Computed values

PBE gives AlZrB4 (space group Pmmm) (remark: without LO-TO splitting) a top zone-centre optical mode of 933 cm-1. revPBE predicts that AgCsO (space group I4/mmm) (started as I4/m) (remark: doubtful: it includes the strain energy of another functional's geometry) has a formation energy per atom of -0.67 eV per atom. PET-OMAD-S+D3(BJ) (machine-learned potential) predicts that Bi2Sb2Se3STe2 (space group Cm) has a bulk modulus K of 46 GPa. PBE predicts that HgCd2S2Te (space group P3m1) has a volume of 29.7 A^3/atom. LDA predicts that NiPtTi2Si4 (space group Pm) (-0.5% biaxial strain in the (001) plane) has a maximum distance from Ni to its first-shell neighbors of 2.367 Å and an out-of-plane strain ε_⊥ for the (001) orientation of 0.519 %. PBE gives Ru2PtNi (space group P2/m) a lattice parameter a of 4.602 Å, a cell parameter along the b axis of 2.692 Å, a c-axis length of 4.653 Å, a ρ of 13.89 g/cm^3, an average nearest-neighbor distance ⟨d_NN⟩ of 2.666 Å and a lattice parameter β (conventional cell) of 108.9 deg. r2SCAN predicts that Hf3Si3P8 (space group Imm2) has a ρ of 5.170 g/cm^3, an average nearest-neighbor distance ⟨d_NN⟩ of 2.346 Å, a lattice parameter a of 7.124 Å, a cell parameter along the b axis of 7.637 Å, a c-axis length of 10.24 Å and an average distance from the P site to the atoms in its nearest-neighbour shell of 2.475 Å. HSE06 predicts that GaAl7N4P4 (space group Pm) (+3% shear strain between [010] and [001]) (remark: doubtful: the step to a band edge, which was taken from another method's bands, may not hold here) has a calculated band gap E_g of 0.35 eV. PBEsol gives Li2ZrF6 (space group P-31m) (remark: without LO-TO splitting) a top zone-centre optical mode of 571 cm-1. PET-OMAD-S (machine-learned potential) predicts that Ru2NbN2 (space group R3m) (remark: doubtful: the cell's symmetry or starting geometry may have kept it from a lower structure; without LO-TO splitting) has a top zone-centre optical mode of 484 cm-1. PBE predicts that a two-dimensional crystal of Bi2ZnTe4 has a valence band maximum below the vacuum level of 5.08 eV. PET-OMat-S (machine-learned potential) predicts that Na2CoGeO4 (space group P-3m1) has a C11 of 177.3 GPa, a C12 of 42.66 GPa, a C13 of 22.15 GPa, a C33 of 198.3 GPa and a C44 of -308.7 GPa. PBEsol gives CoAl (space group R-3m) (spins ferromagnetic) an electronic DOS in a window of about ±0.4 eV centered on the Fermi energy of 0.914 states/eV per atom, a spin polarization P close to the Fermi level of -28.21 % and a highest spin moment of any atom of 0.639 μB. When unstrained CuS2 (pyrite, Pa-3) is measured, the band gap is 0 eV (a metal, no gap). r2SCAN gives pyrite copper disulfide (-1% uniaxial strain along [111]) a calculated band gap E_g of 0.00 eV. PBEsol predicts that corundum V2O3 (space group R-3c) (+4.5% shear strain between [11-20] and [1-100]) (remark: doubtful) has an electronic DOS in a window of about ±0.2 eV centered on the Fermi energy of 0.331 states/eV per atom and a spin polarization P close to the Fermi level of 21.13 %. PBEsol gives In3BP4 (space group P-43m) a VRH shear modulus G of 40.82 GPa, a VRH Young's modulus of 105.0 GPa, a C11 of 118.7 GPa, a C12 of 63.80 GPa and a C44 of 53.27 GPa. MACE-MPA-0 (machine-learned potential) gives IrCaBaO4 (space group I4mm) a lowest optical phonon frequency at Γ (imaginary shown as negative) of -36.19 cm-1. MACE-MPA-0 (machine-learned potential) predicts that VFe2Sn (space group Ama2) has a formation energy per atom of 0.04 eV per atom. optB88-vdW gives Ge3Si5 (space group Cmm2) a volume of 21.6 A^3/atom. r2SCAN gives Ru2Ni (space group P63/mmc) (remark: doubtful: it includes the strain energy of another functional's geometry) a formation energy per atom of 0.12 eV per atom. LDA gives In6GaP7 (space group R3m) a directional harmonic mean hole mass ⟨1/m_h*⟩⁻¹ of 0.109 m₀. PET-OMat-S (machine-learned potential) gives TaAlN2 (space group P-6) a bulk modulus K of 233 GPa. SevenNet-0 (machine-learned potential) predicts that Ni2PdAgSi4 (space group Pm) (remark: doubtful: it relaxed to a cell whose proportions differ from the given one's by over 8%) has a VRH shear modulus G of 31.76 GPa and a VRH Young's modulus of 88.14 GPa. As measured, unstrained PbSnO3 (Fd-3m) has a band gap of 2.8 eV (powder, UV-vis diffuse reflectance). HSE06@PBE predicts that PbSnO3 (lead metastannate) (space group I4/m) (-3% biaxial strain in the (001) plane) has a calculated minimum direct band gap of 2.881 eV. LDA predicts that PtIrMo4Nb2 (space group Pm) (+1.6% uniaxial strain along [010], other dimensions held) has an average nearest-neighbor distance ⟨d_NN⟩ of 2.547 Å, a shortest Pt–neighbor distance in the first coordination shell of 2.771 Å and a maximum distance from Pt to its first-shell neighbors of 2.843 Å. r2SCAN+rVV10 gives Pd3Nb2S8 (space group Pbam) a directional harmonic mean hole mass ⟨1/m_h*⟩⁻¹ of 0.767 m₀. PBE predicts that Al7Co4Ir (space group Pmmm) (+0.5% biaxial strain in the (001) plane) has a lattice parameter a of 4.190 Å, a cell parameter along the b axis of 5.315 Å, a c-axis length of 8.114 Å, a ρ of 5.669 g/cm^3, an average nearest-neighbor distance ⟨d_NN⟩ of 2.431 Å and a shortest Co–neighbor distance in the first coordination shell of 2.401 Å. In experiments on ZnSe (F-43m), the Debye temperature is 271 K (calorimetric, extrapolated to 0 K). Stillinger-Weber (force field) gives sphalerite zinc(II) selenide an elastic-constant Debye temperature T_D of 265.7 K. PBEsol predicts that K2TaNbO6 (space group Fm-3m) (remark: doubtful: it includes the strain energy of another functional's geometry) has a formation energy per atom of -2.66 eV per atom. PBE gives InBPSb (space group R3m) a volume of 22.4 A^3/atom. GW (G0W0 from PBEsol) gives Al2ScInN4 (space group P2/m) (+2.4% uniaxial strain along [001]) a calculated band gap E_g of 2.78 eV. PW91 gives ZnCoO2 (space group P3m1) (-3% biaxial strain in the (0001) plane) (remark: not the ground state) an average v_F of 1.123 10⁵ m/s, a spin polarization P close to the Fermi level of -40.45 % and a highest spin moment of any atom of 2.342 μB.